CsW2O6 (Fd-3m): theory against experiment

Lattice constant a. Calculations give 10.35 Å with GGA-PBEsol, 10.28 Å with LDA and 10.44 Å with GGA-PBE. Experiment gives 10.321 Å (single crystal, 250 K, synchrotron single-crystal X-ray diffraction).